Compound; Space group; Functional; Result; experiment
trigonal AlFeTeO6; P-31c, #163; r2SCAN+U; "hydrostatic pressure coefficient of the energy gap 20.0 meV/GPa; theoretical band gap volume deformation potential -3.76 eV; theoretical volume deformation potential of the minimum direct band gap -3.76 eV; logarithmic volume derivative of the magnetic moment 0.00; K 188 GPa"; -
C3H3CsN2O3S; P21/c; r2SCAN+rVV10; "hydrostatic pressure coefficient of the energy gap -3.6 meV/GPa; theoretical band gap volume deformation potential 0.07 eV; theoretical volume deformation potential of the minimum direct band gap 0.21 eV; K 19.0 GPa"; -
BN; P63/mmc; r2SCAN+rVV10; "hydrostatic pressure coefficient of the energy gap -196 meV/GPa; theoretical band gap volume deformation potential 5.85 eV; theoretical volume deformation potential of the minimum direct band gap 4.51 eV; K 29.9 GPa"; pressure slope of the gap = -36 meV/GPa (for the indirect gap, from the optical absorption edge), bulk modulus = 36.5 GPa (hexagonal)
Mn2TiS4; C2/m; r2SCAN; "hydrostatic pressure coefficient of the energy gap -29.9 meV/GPa; theoretical band gap volume deformation potential 2.08 eV; theoretical volume deformation potential of the minimum direct band gap 0.43 eV; logarithmic volume derivative of the magnetic moment 0.30; K 69.5 GPa"; -
monoclinic rubidium vanadium(III) diphosphate; P2_1/c, #14; r2SCAN+U; "hydrostatic pressure coefficient of the energy gap 2.4 meV/GPa; theoretical band gap volume deformation potential -0.14 eV; theoretical volume deformation potential of the minimum direct band gap -0.13 eV; logarithmic volume derivative of the magnetic moment 0.04; K 59.8 GPa"; -
rhombohedral WYN3; R3c, #161; r2SCAN; "hydrostatic pressure coefficient of the energy gap -4.8 meV/GPa; theoretical band gap volume deformation potential 0.82 eV; K 170 GPa"; -
monoclinic ScCsP2Se7; C2, #5; r2SCAN+rVV10; "hydrostatic pressure coefficient of the energy gap -41.7 meV/GPa; theoretical band gap volume deformation potential 0.71 eV; theoretical volume deformation potential of the minimum direct band gap 0.71 eV; K 17.0 GPa"; -
orthorhombic SnScAgS3; Cmcm, #63; r2SCAN; "hydrostatic pressure coefficient of the energy gap -156 meV/GPa; theoretical band gap volume deformation potential 5.94 eV; theoretical volume deformation potential of the minimum direct band gap 2.66 eV; K 38.2 GPa"; -
monoclinic Cs2Mn(SeO4)2·6H2O; P2_1/c, #14; r2SCAN+U; "hydrostatic pressure coefficient of the energy gap -98.3 meV/GPa; theoretical band gap volume deformation potential 2.25 eV; theoretical volume deformation potential of the minimum direct band gap 2.10 eV; logarithmic volume derivative of the magnetic moment 0.00; K 22.9 GPa"; -
CaMg3Si4O12; C2; r2SCAN; "hydrostatic pressure coefficient of the energy gap 55.8 meV/GPa; theoretical band gap volume deformation potential -5.28 eV; theoretical volume deformation potential of the minimum direct band gap -5.69 eV; K 94.6 GPa"; -
SrAg2SnSe2S2; C2; r2SCAN+rVV10; "hydrostatic pressure coefficient of the energy gap -42.7 meV/GPa; theoretical band gap volume deformation potential 1.74 eV; theoretical volume deformation potential of the minimum direct band gap 1.46 eV; K 40.9 GPa"; -
C6H10Cl6O2; P21/c; r2SCAN+rVV10; "hydrostatic pressure coefficient of the energy gap 26.5 meV/GPa; theoretical band gap volume deformation potential -0.28 eV; theoretical volume deformation potential of the minimum direct band gap -0.10 eV; K 10.5 GPa"; -
CuMg2InSe4; Cm; r2SCAN+rVV10; "hydrostatic pressure coefficient of the energy gap 53.6 meV/GPa; theoretical band gap volume deformation potential -2.96 eV; theoretical volume deformation potential of the minimum direct band gap -2.96 eV; K 55.3 GPa"; -
orthorhombic ZrCuTlS3; Cmcm, #63; r2SCAN; "hydrostatic pressure coefficient of the energy gap 3.1 meV/GPa; theoretical band gap volume deformation potential -0.14 eV; theoretical volume deformation potential of the minimum direct band gap -0.10 eV; K 43.2 GPa"; -
trigonal IrNaRb2Cl6; P-3m1, #164; r2SCAN+rVV10; "hydrostatic pressure coefficient of the energy gap -91.5 meV/GPa; theoretical band gap volume deformation potential 1.18 eV; theoretical volume deformation potential of the minimum direct band gap 1.21 eV; K 12.8 GPa"; -
monoclinic InBiGeO5; C2/c, #15; r2SCAN; "hydrostatic pressure coefficient of the energy gap 44.6 meV/GPa; theoretical band gap volume deformation potential -4.82 eV; theoretical volume deformation potential of the minimum direct band gap -4.75 eV; K 108 GPa"; -